Calculated properties

compound	space group	case	theory	remark	bulk modulus [GPa]	expt.
monoclinic In5GaSb6	#6	-	PET-OMat-S (machine-learned potential)	-	40	-
monoclinic hafnium oxide	-	-	PET-OMat-S (machine-learned potential)	-	209	bulk modulus 195 GPa (X-ray diffraction under pressure)
W (tungsten)	-	-	PBEsol	-	324	bulk modulus 311 GPa (293 K)
hexagonal ZrSiC2	#186	-	MACE-MPA-0 (machine-learned potential)	-	147	-
orthorhombic Ge3C	#31	-	GFN1-xTB (tight binding)	-	97	-
rhombohedral InAlSe3	#155	-	MACE-MPA-0 (machine-learned potential)	-	61	-
orthorhombic MnCoPtNi	#47	-	SevenNet-l3i5 (machine-learned potential)	-	155	-
hexagonal CaAuAs	#194	-	PBEsol	-	69	-
antifluorite magnesium stannide	#225	-	r2SCAN+rVV10	-	47	bulk modulus 41.3 GPa (Voigt average from measured stiffnesses)
GaAl2AsSb2	Pm	-	PET-OMat-S (machine-learned potential)	-	51	-
rhombohedral Li2Co3TaO8	#166	-	PBEsol	-	149	-
monoclinic SnC3O8	#5	-	MACE-MPA-0 (machine-learned potential)	-	80	-
C15 NaPt2	#227	-	optB88-vdW	-	129	-
gray tin (tin)	-	-	PET-OMAD-S (machine-learned potential)	-	42	bulk modulus 42.5 GPa (semiconducting form)
α-Ti	P63/mmc	-	SevenNet-0 (machine-learned potential)	-	99	bulk modulus 107.7 GPa (293 K)
orthorhombic ordered PbS0.25Se0.75	#25	-	vdW-DF-C09	doubtful	58	-
CdCl2	I-42d	-	MACE-MPA-0 (machine-learned potential)	doubtful: it relaxed to a cell whose proportions differ from the given one's by over 8%	5	-
rhombohedral Pb3PtS8	#166	-	PBE	-	30	-
elpasolite Cs2NaBiF6	Fm-3m	-	PBE	-	30	-
trigonal KAgBr2	#164	-	PET-MAD-S 1.6 (machine-learned potential)	-	26	-
GaBP2	R3m	-	MACE-MPA-0 (machine-learned potential)	-	95	-
ZnHfF6	Fm-3m	-	SevenNet-l3i5 (machine-learned potential)	-	87	-
NaCl-type tin monosulfide	-	-	r²SCAN	-	59	SnS (gamma): bulk modulus 86 GPa
monoclinic Zn6S5Te	#8	-	Stillinger-Weber (force field)	-	89	-
ThAl4C4	I4/m	-	r²SCAN	-	172	-
K4As3	Cmcm	-	PET-OMat-S (machine-learned potential)	-	16	-
tetragonal ordered Ge0.1Si0.9	#82	-	MACE-MPA-0 (machine-learned potential)	-	84	-
trigonal TiNbCrN3	#164	P-3m1 order with 33% unlike pairs	PET-OMat-S (machine-learned potential)	-	257	-
orthorhombic MoB4 (molybdenum tetraboride)	#71	-	PBEsol	-	292	-
cubic CsPbI3 (cesium lead iodide)	#221	-	PET-OMat-S (machine-learned potential)	-	15	CsPbI3 (orthorhombic Pnma): bulk modulus 27.7 GPa (298 K, synchrotron XRD)
monoclinic GaSc6InN8	#12	-	SevenNet-0 (machine-learned potential)	-	196	-
HfNbC2	P4/mmm	-	PBE	-	270	-